Simulation summary

[PET-OMAD-S (machine-learned potential)] alpha-GeTe (space group R3m): mean phonon thermal conductivity κph at a temperature of 300 K = 5.888 W/(m·K), κph(300 K) perpendicular to the c axis = 5.976 W/(m·K), lattice thermal conductivity in the c direction at 300 K = 5.710 W/(m·K), lattice thermal conductivity (κxx + κyy + κzz)/3 at 300 K with one isotope per element = 6.038 W/(m·K); vs measured: thermal conductivity = 3 W/(m K) (1e+21 carriers per cm³, 300 K, lattice part, pristine, p-type), thermal conductivity = 4.4 W/(m K), thermal conductivity = 2.04 W/(m K) (lattice part)
[PET-OMat-S (machine-learned potential)] ordered AlP₀.₈As₀.₂ (space group I4̄, tetragonal), at 1.5 GPa: mean phonon thermal conductivity κph at a temperature of 300 K = 40.42 W/(m·K), κph(300 K) perpendicular to the c axis = 40.83 W/(m·K), lattice thermal conductivity in the c direction at 300 K = 39.62 W/(m·K), lattice thermal conductivity (κxx + κyy + κzz)/3 at 300 K with one isotope per element = 40.42 W/(m·K)
[r²SCAN] LiIO3 (space group P63), at 10 GPa: mean phonon thermal conductivity κph at a temperature of 300 K = 5.793 W/(m·K), κph(300 K) perpendicular to the c axis = 5.377 W/(m·K), lattice thermal conductivity in the c direction at 300 K = 6.625 W/(m·K), lattice thermal conductivity (κxx + κyy + κzz)/3 at 300 K with one isotope per element = 5.803 W/(m·K); vs measured: LiIO3 (P63) at ambient pressure: thermal conductivity = 1.27 W/(m K) (in the basal plane, 298 K), thermal conductivity = 1.27 W/(m K) (in the basal plane, 300 K), thermal conductivity = 0.65 W/(m K) (along c, 298 K)
[PET-OMAD-S (machine-learned potential)] Li₂Mg₂AsP (space group P4̄m2, tetragonal), 2 + 2 superlattice: mean phonon thermal conductivity κph at a temperature of 300 K = 5.234 W/(m·K), κph(300 K) perpendicular to the c axis = 6.013 W/(m·K), lattice thermal conductivity in the c direction at 300 K = 3.675 W/(m·K), lattice thermal conductivity (κxx + κyy + κzz)/3 at 300 K with one isotope per element = 5.308 W/(m·K)
[PET-OMat-S+D3(BJ) (machine-learned potential)] AlN (space group P4₂/mnm, tetragonal), at 3 GPa: mean phonon thermal conductivity κph at a temperature of 300 K = 227.9 W/(m·K), κph(300 K) perpendicular to the c axis = 194.9 W/(m·K), lattice thermal conductivity in the c direction at 300 K = 293.8 W/(m·K), lattice thermal conductivity (κxx + κyy + κzz)/3 at 300 K with one isotope per element = 228.2 W/(m·K); vs measured: AlN (2H, P63mc) at ambient pressure: thermal conductivity = 2.85 W/(cm K); AlN (P63mc) at ambient pressure: thermal conductivity = 180 W/(m K) (substrate ceramic); AlN (phase not stated) at ambient pressure: thermal conductivity = 209 W/(m K) (ceramic, sintered with 5% Y2O3 + 1.0% C, yttrium aluminate second phase)
[PET-OMAD-S+D3(BJ) (machine-learned potential)] KLi₂As (space group Pmmn, orthorhombic): mean phonon thermal conductivity κph at a temperature of 300 K = 2.159 W/(m·K), lattice thermal conductivity (κxx + κyy + κzz)/3 at 300 K with one isotope per element = 2.182 W/(m·K)
[PET-MAD-S 1.6 (machine-learned potential)] anatase TiO2 (space group I41/amd), +1% biaxial strain in the (100) plane: mean phonon thermal conductivity κph at a temperature of 300 K = 7.287 W/(m·K), κph(300 K) perpendicular to the c axis = 8.632 W/(m·K), lattice thermal conductivity in the c direction at 300 K = 4.597 W/(m·K), lattice thermal conductivity (κxx + κyy + κzz)/3 at 300 K with one isotope per element = 7.303 W/(m·K); vs measured: TiO2 (I41/amd): thermal conductivity = 13.9 W/(m K) (film, 345 nm, in the basal plane, 295 K, beam-offset time-domain thermoreflectance), thermal conductivity = 4.3 W/(m K) (film, 345 nm, along c, 295 K, time-domain thermoreflectance); TiO2 (anatase, I41/amd): thermal conductivity = 5.7 W/(m K) (300 nm polycrystalline sputtered film, through-thickness, electrical conductivity below 3 S/m, pulsed light heating thermoreflectance)
[PET-OMAD-S (machine-learned potential)] InGa₂Al₃P₆ (space group P4̄m2, tetragonal), at 1 GPa: mean phonon thermal conductivity κph at a temperature of 300 K = 26.85 W/(m·K), κph(300 K) perpendicular to the c axis = 31.22 W/(m·K), lattice thermal conductivity in the c direction at 300 K = 18.11 W/(m·K), lattice thermal conductivity (κxx + κyy + κzz)/3 at 300 K with one isotope per element = 27.14 W/(m·K)
[PET-MAD-S 1.6 (machine-learned potential)] karrooite (MgTi₂O₅): mean phonon thermal conductivity κph at a temperature of 300 K = 7.788 W/(m·K), lattice thermal conductivity (κxx + κyy + κzz)/3 at 300 K with one isotope per element = 7.820 W/(m·K)
[PET-OMat-S (machine-learned potential)] Sr2SeTe (space group P4/mmm): mean phonon thermal conductivity κph at a temperature of 300 K = 3.978 W/(m·K), κph(300 K) perpendicular to the c axis = 4.189 W/(m·K), lattice thermal conductivity in the c direction at 300 K = 3.555 W/(m·K), lattice thermal conductivity (κxx + κyy + κzz)/3 at 300 K with one isotope per element = 4.048 W/(m·K)
[PET-OMat-S (machine-learned potential)] CaF2 (space group Fm-3m), +0.75% uniaxial strain along [110]: mean phonon thermal conductivity κph at a temperature of 300 K = 6.892 W/(m·K), lattice thermal conductivity (κxx + κyy + κzz)/3 at 300 K with one isotope per element = 6.915 W/(m·K); vs measured: unstrained CaF2 (Fm-3m): thermal conductivity = 9.5 W/(m K) (298 K)
[PET-OMat-S+D3(BJ) (machine-learned potential)] ordered In₀.₇₅Al₀.₂₅Sb (space group Amm2, orthorhombic): mean phonon thermal conductivity κph at a temperature of 300 K = 6.817 W/(m·K), lattice thermal conductivity (κxx + κyy + κzz)/3 at 300 K with one isotope per element = 6.848 W/(m·K)
[PET-MAD-S 1.6 (machine-learned potential)] KRb₂Nb₃O₉ (space group P3m1, trigonal): mean phonon thermal conductivity κph at a temperature of 300 K = 6.191 W/(m·K), κph(300 K) perpendicular to the c axis = 6.623 W/(m·K), lattice thermal conductivity in the c direction at 300 K = 5.325 W/(m·K), lattice thermal conductivity (κxx + κyy + κzz)/3 at 300 K with one isotope per element = 6.214 W/(m·K)
[PBEsol] ZrSnO₄ (space group P2₁/c, monoclinic) (remark: doubtful: two programs disagree under PBEsol): mean phonon thermal conductivity κph at a temperature of 300 K = 15.53 W/(m·K), lattice thermal conductivity (κxx + κyy + κzz)/3 at 300 K with one isotope per element = 15.81 W/(m·K)
[PET-OMat-S (machine-learned potential)] half-Heusler LuNiSb: mean phonon thermal conductivity κph at a temperature of 300 K = 10.71 W/(m·K), lattice thermal conductivity (κxx + κyy + κzz)/3 at 300 K with one isotope per element = 10.90 W/(m·K); vs measured: thermal conductivity = 5.9 W/(m K) (polycrystal, 300 K, less the electrons' part, laser flash)
[PBEsol] BeTe (space group F4̄3m, cubic): mean phonon thermal conductivity κph at a temperature of 300 K = 85.43 W/(m·K), lattice thermal conductivity (κxx + κyy + κzz)/3 at 300 K with one isotope per element = 176.4 W/(m·K)